Rb4CrS4 (rubidium chromium sulfide) (No. 215) / PET-OMat-S (machine-learned potential) (remark: without LO-TO splitting) / maximum zone-center phonon frequency (no LO-TO splitting) 371 cm-1
rock-salt scandium nitride (No. 225), +2% (001) biaxial strain, out-of-plane dimension fixed / PBE (remark: without LO-TO splitting) / maximum zone-center phonon frequency (no LO-TO splitting) 286 cm-1 [experiment: ScN (Fm-3m): highest zone-centre phonon = 340.7 cm⁻¹ (film, spectroscopic ellipsometry)]
hafnium disulfide (HfS2), two-dimensional crystal, in-plane εxx = εyy = +0.75% / PBEsol (remark: without LO-TO splitting) / maximum zone-center phonon frequency (no LO-TO splitting) 320 cm-1
θ-TaN (P-6m2), +1.2% uniaxial strain along [0001] / r²SCAN (remark: without LO-TO splitting) / maximum zone-center phonon frequency (no LO-TO splitting) 528 cm-1